First-principles data

trigonal ordered Mg0.75Zn0.25O in P3m1 by MACE-MPA-0 (machine-learned potential) -> arithmetic mean of the Voigt and Reuss shear moduli 47.73 GPa, isotropic Young's modulus in the Voigt–Reuss–Hill (VRH) scheme 126.7 GPa, C11 195.5 GPa, C12 103.5 GPa, C13 75.43 GPa, C33 200.0 GPa
tetragonal Pb2CdSn3Te6 in P4/mmm by HSE06 -> calculated energy band gap 0.0 eV
Cd5ZnO6 in P-3m1, at 5 GPa by r2SCAN -> volume per atom 12 Å³ per atom
rock-salt ScN in Fm-3m, -3% biaxial strain in the (001) plane by PBEsol (remark: without LO-TO splitting) -> highest phonon wavenumber at q = 0 (without LO–TO splitting) 401 cm-1; vs lab value: ScN (Fm-3m): highest zone-centre phonon = 340.7 cm⁻¹ (film, spectroscopic ellipsometry)
tetragonal Fe4Co3Mn in P4/mmm by PBE -> magnetization M 2.1 μB/atom
monoclinic CrPdOSe in Cm by PET-OMat-S (machine-learned potential) (remark: doubtful: it relaxed to a cell whose proportions differ from the given one's by over 8%) -> arithmetic mean of the Voigt and Reuss shear moduli 53.06 GPa, isotropic Young's modulus in the Voigt–Reuss–Hill (VRH) scheme 134.7 GPa, Hill-averaged Poisson ratio 0.269, longitudinal sound velocity vl (polycrystalline) 5.054 km s⁻¹, transverse sound velocity vt of the polycrystalline aggregate 2.840 km s⁻¹, θD from the mean sound velocity 373.4 K
cubic Rb2SnBr6, (110) in-plane biaxial strain of +0.5% by HSE06@PBE -> calculated energy band gap 2.3 eV
orthorhombic Fe2AlB2 in Cmmm by r2SCAN -> magnetization M 0.6 μB/atom; vs lab value: saturation moment per atom = 0.5 μB (orthorhombic AlFe2B2 type, powder, SQUID magnetometry)
trigonal MgCd2Zn3Se6 in P31m by HSE06@PBE -> calculated smallest valence-to-conduction band gap at the same k-point 2.183 eV
tetragonal ordered Hf0.5Zr0.5O2 in I41/a by PBEsol -> crystallographic density Dx 8.420 g/cm³, mean nearest-neighbour distance 2.064 Å, lattice parameter a 5.054 Å, lattice parameter c 10.31 Å, shortest Zr–X distance (X any atom) 2.060 Å
body-centered cubic Ta, pressurized to 20 GPa by PBE -> calculated energy band gap 0.0 eV; vs lab value: Ta (Im-3m) at ambient pressure: band gap = 0 eV (a metal, no gap)
γ-Si3N4 in Fd-3m by PBE -> lowest ω_opt(Γ) (< 0 if imaginary) 304.6 cm-1, one-third of the trace of the high-frequency dielectric tensor 5.292; vs lab value: Si3N4 (amorphous): electronic permittivity = 3.8
WPtSe4 in P2/m by rVV10 -> average distance from the W site to its 6 nearest neighbors 2.582 Å
hexagonal Ga3V3N8 in P-6 by PBE -> formation enthalpy -0.4 eV atom⁻¹
hexagonal SiC in P63/mmc by PBEsol (remark: doubtful: it includes the strain energy of another functional's geometry) -> formation enthalpy 0.4 eV atom⁻¹; vs lab value: SiC (3C, F-43m): formation enthalpy = -62.7 kJ/mol, or -0.325 eV/atom (298 K)
SnSe, nanosheet, biaxial in-plane strain ε = +2% by PBEsol -> CBM effective mass 0.18 m_0
trigonal Li2RhInO4 in P-3m1 by optB88-vdW -> calculated smallest valence-to-conduction band gap at the same k-point 0.457 eV
monoclinic Zr3NiSi4 in Pm by PET-OMat-S (machine-learned potential) -> formation enthalpy -0.6 eV atom⁻¹
hexagonal CO2 in P6222, pressurized to 9 GPa by GW (G0W0 from PBE) -> calculated energy band gap 9.5 eV
tetragonal TaRu2Al in P4/mmm by r2SCAN -> volume per atom 15 Å³ per atom
pyrochlore La2Ti2O7 in Fd-3m, +3% biaxial strain in the (110) plane, other dimensions held by HSEsol -> calculated energy band gap 4.1 eV; vs lab value: La2Ti2O7 (P21): optical gap = 4.05 eV (from a Tauc plot, at an unstated temperature, by diffuse reflectance, on a powder)
TiWCo4 in F-43m by PET-OMat-S (machine-learned potential) (remark: without LO-TO splitting) -> highest phonon wavenumber at q = 0 (without LO–TO splitting) 382 cm-1
tetragonal Pb2ZrNbO6 in P4/mmm, uniaxial [100] strain of -2.4% by PBEsol -> volume per atom 14 Å³ per atom
monoclinic W3Ge2Si4 in Cm, (001) in-plane biaxial strain of +2.25% by PBE -> volume per atom 15 Å³ per atom